Simulation summary

trigonal ScBP₂ in P-3m1, external pressure of 5 GPa; PBEsol; electronic DOS in a window of about ±0.2 eV centered on the Fermi energy: 0.274 states/eV per atom
orthorhombic GeSiCSn in Pmm2, external pressure of 10 GPa; TPSS; electronic DOS in a window of about ±0.2 eV centered on the Fermi energy: 0.234 states/eV per atom; ⟨v_F⟩: 8.993 10⁵ m/s
trigonal ordered Cd₀.₅Zn₀.₅S in P3m1, uniaxial [0001] strain of +2%; PBEsol; lattice parameter a: 3.908 angstrom; lattice parameter c: 19.95 angstrom; crystal density: 4.567 g cm⁻³; mean nearest-neighbour (NN) spacing: 2.392 angstrom; shortest bond length from Zn to its first coordination sphere: 2.329 angstrom; longest Zn–X distance (X = first-shell neighbor): 2.378 angstrom
CaMgO2 in Fd-3m; SevenNet-0 (machine-learned potential); enthalpy of formation: -2.8 eV per atom
monoclinic Zr₂NbCN₂ in Pm; MACE-MPA-0 (machine-learned potential); cell volume per atom: 13 Å³ per atom
rhombohedral Bi₂FeAlO₆ in R3, uniaxial [0001] strain of +1.5%; MACE-MPA-0 (machine-learned potential) (remark: not the ground state); cell volume per atom: 13 Å³ per atom
orthorhombic Mg₃FeSi₂O₈ in Pmc2₁, uniaxial [010] strain of +1.5%; SevenNet-0 (machine-learned potential); strain energy: 1.628 meV atom⁻¹; uniaxial normal stress (compression negative): 3.207 GPa
tetragonal ZrSi₅N₈ in I-4, +1.5% equibiaxial strain in (001); LDA; perpendicular strain ε_⊥ along the (001) normal: -2.297 %
orthorhombic AuAg₇ in Pmm2; PBEsol; electronic DOS in a window of about ±0.2 eV centered on the Fermi energy: 0.263 states/eV per atom
AlB2-type MgB₂; PBE; electronic DOS in a window of about ±0.2 eV centered on the Fermi energy: 0.234 states/eV per atom; ⟨v_F⟩: 8.316 10⁵ m/s; direction-averaged Drude plasma frequency: 7.013 eV; ab-plane unscreened plasma frequency: 7.165 eV; c-axis unscreened plasma energy: 6.699 eV; ρ_0λ averaged over transport directions: 9.141 10⁻¹⁶ Ω m² [observed: plasma energy = 6.3 eV (in the basal plane, 295 K, ellipsometry and reflectivity), plasma energy = 6.3 eV (roughly, along c, from the spectral weight below 1.7 eV, at room temperature, by ellipsometry and reflectivity, on a single crystal)]
cubic Ca₂FeH₆ in Fm-3m, in the unit cell of Ca₂OsH₆; GW (G0W0@PBE); computed min. direct gap: 2.571 eV
orthorhombic BaCuO₂ in Cmcm; r2SCAN+rVV10; electronic DOS in a window of about ±0.2 eV centered on the Fermi energy: 0.169 states/eV per atom
hexagonal Pt₄GeV in P-6m2, (0001) biaxial strain, ε_∥ = +2.4%, ε_⊥ = 0; LAK; magnetic moment: 0.3 μB/atom
tetragonal Hf₂Zr₂NbN₅ in I4/mmm, external pressure of 5 GPa; rSCAN; electronic DOS in a window of about ±0.2 eV centered on the Fermi energy: 0.293 states/eV per atom
cubic Cs₂PbGeI₆ in Fm-3m, +3% equibiaxial strain in (001); r2SCAN+rVV10; cell volume per atom: 47 Å³ per atom
orthorhombic SnPbGeSi in Pmm2, +1.5% equibiaxial strain in (001); PBEsol; electronic DOS in a window of about ±0.4 eV centered on the Fermi energy: 0.108 states/eV per atom; strain energy: 2.975 meV atom⁻¹; half-trace of the in-plane stress tensor (compression negative): 1.119 GPa
orthorhombic CuGaAl in Pmmm; LDA; lowest optical phonon frequency at Γ (imaginary shown as negative): 58.59 cm-1
CdZn4S5 in P3m1, -2% biaxial strain in the (0001) plane; Stillinger-Weber (force field); strain energy: 5.781 meV atom⁻¹; half-trace of the in-plane stress tensor (compression negative): -2.187 GPa
tetragonal Pb₃SnTe₄ in P4/mmm, +1.2% equibiaxial strain in (001); PET-OMAD-S (machine-learned potential); strain energy: 3.373 meV atom⁻¹; half-trace of the in-plane stress tensor (compression negative): 1.304 GPa
NbCu2 in P6422, at 1.5 GPa; PBE; lattice parameter a: 4.598 angstrom; lattice parameter c: 7.005 angstrom; crystal density: 8.546 g cm⁻³; mean nearest-neighbour (NN) spacing: 2.588 angstrom; shortest bond length from Nb to its first coordination sphere: 2.633 angstrom; longest Nb–X distance (X = first-shell neighbor): 2.699 angstrom
trigonal AuCuSnSb in P3m1; PBEsol; electronic DOS in a window of about ±0.2 eV centered on the Fermi energy: 0.416 states/eV per atom; ⟨v_F⟩: 8.004 10⁵ m/s
TaAs in I41md, -1% biaxial strain in the (001) plane; PBE; cell volume per atom: 17 Å³ per atom
Co2Pd2GeSi3 in Pm; PBEsol; cell volume per atom: 13 Å³ per atom
tetragonal MgAl in P4/mmm; MS2 (remark: doubtful); total energy with respect to the R-3m-ordered phase: -17.45 meV atom⁻¹
tetragonal CaZnO₂ in P-4m2, (001) biaxial strain, ε_∥ = +1.5%, ε_⊥ = 0; rigid-ion Morse (force field) (remark: doubtful: it relaxed to a cell whose proportions differ from the given one's by over 8%; without LO-TO splitting); highest Γ-point phonon frequency: 554 cm-1
TiNbCo4Al2 in P-4m2; PET-OMat-S (machine-learned potential); lowest optical phonon frequency at Γ (imaginary shown as negative): 78.05 cm-1
beta-MoTe₂; rev-vdW-DF2; lattice parameter a: 6.350 angstrom; b: 3.502 angstrom; lattice parameter c: 13.77 angstrom; crystal density: 7.626 g cm⁻³; mean nearest-neighbour (NN) spacing: 2.745 angstrom; β angle of the conventional unit cell: 93.17 deg [observed: a = 6.335, b = 3.471, c = 13.853 Å (monoclinic 1T', powder, 300 K, X-ray pair distribution function refinement, on the paper's own axes), density = 7.67 g/cm³ (β, monoclinic)]
cubic ordered AlSb₀.₂₅As₀.₇₅ in P-43m; LDA (VWN); hole effective mass (harmonic mean over directions): 0.173 m₀
Sn2S3Te in Ima2; PBE; lattice parameter a: 7.912 angstrom; b: 10.78 angstrom; lattice parameter c: 7.562 angstrom; crystal density: 4.749 g cm⁻³; mean nearest-neighbour (NN) spacing: 2.661 angstrom; shortest bond length from S to its first coordination sphere: 2.604 angstrom
trigonal InGaBP₃ in P3m1; HSE06; computed min. direct gap: 0.884 eV
monoclinic Zn₂GeSiN₄ in P2₁, uniaxial [100] strain of -1%; PBE; cell volume per atom: 11 Å³ per atom
tetragonal AgAlTi₂O₆ in P4/mmm; PBE; enthalpy of formation: -1.9 eV per atom